Computed values

## GeSc2Te4 [R-3m, rhombohedral], (0001) plane strained biaxially by +1.5%
rVV10 results
volume: 30.7 Å³ per atom

## Ca3NBi [P6_3/mmc, hexagonal]
PBEsol results
volume: 24.2 Å³ per atom
experiment: Ca3NBi (Pm-3m): volume 23.36 Å³/atom (diffraction)

## InLuK2O4 [P2/m, monoclinic]
PBEsol results
volume: 14.7 Å³ per atom

## VAlNaO4 [I-4, tetragonal]
MACE-MPA-0 (machine-learned potential) results
volume: 15.5 Å³ per atom

## MoCs2OBr5 [I4mm, tetragonal]
PBEsol results
volume: 32.9 Å³ per atom

## Ta2NbIr [Fm-3m]
rMS-RPBEl results
volume: 16.5 Å³ per atom

## VGe2W3 [P4/mmm]
vdW-DF3-opt2 results
volume: 15.0 Å³ per atom

## PtZrHfS6 [Cm, monoclinic]
r²SCAN+rVV10 results
volume: 21.4 Å³ per atom

## TaV2C2 [C2/c, monoclinic]
OFR2 results
volume: 11.1 Å³ per atom

## CsCaP [P4/nmm], at 2 GPa
r²SCAN results
volume: 32.5 Å³ per atom

## AuAg [Pmma, orthorhombic]
optB88-vdW results
volume: 17.8 Å³ per atom

## BiAg2AsO6 [C2, monoclinic]
AM05 results
volume: 13.9 Å³ per atom

## SnCa2F8 [C2/m, monoclinic]
MACE-MPA-0 (machine-learned potential) results
volume: 14.7 Å³ per atom

## Cs4TlF5 [I4]
r²SCAN-L results
volume: 25.9 Å³ per atom

## Ir4Ti [I4/m, tetragonal]
PET-OMat-S (machine-learned potential) results
volume: 14.6 Å³ per atom

## AgNCO [P21/m]
rVV10 results
volume: 15.0 Å³ per atom
experiment: volume 14.89 Å³/atom (diffraction)